Calculated properties

Within G0W0 with spin-orbit coupling, Hg3Cd8SnS12 (No. 1) is found to have a calculated bandgap energy of 1.33 eV.
The (100) surface of murdochite-type Ni6MnO8 (Fm-3m) was studied in r2SCAN+U (remark: with the H2O split), where its H2O adsorption energy at a metal or metalloid cation site equals -0.77 eV and its adsorption energy difference (H2O minus NH3) at a metal or metalloid cation site equals 0.20 eV.
Mg8Hg7PbSi16As32 (No. 82) was studied in HSEsol, where its calculated bandgap energy equals 0.57 eV.
Substitutional arsenic on the selenium site in ordered Mg0.5Cd0.5Se (No. 115) was studied in the study of a defect (r2SCAN+rVV10, against HSE06's band edges), where its defect formation energy at mid-gap under the most favorable growth conditions equals 1.33 eV.
Within HSE06, Bi2CdO4 (No. 13) is found to have a calculated minimum vertical gap between the valence and conduction bands of 2.27 eV and a calculated fundamental gap including spin–orbit effects of 2.13 eV.
YPd4Au7 (No. 2) was studied in r2SCAN, where its density ρ equals 15.19 g/cm3, its ΔE vs. competing phases equals 33 meV atom⁻¹, its E_coh equals 4.04 eV/atom and its D(E_F) equals 0.32 per eV per atom.
Within r2SCAN+rVV10, monoclinic iron(III) arsenate is found to have an atomic volume of 12.3 Å³ per atom. In the lab, it shows a volume of 12.36 Å³/atom (diffraction).
YRhCd2(112) surface (No. 63) was studied in r2SCAN, where its specific surface energy equals 1.07 J/m².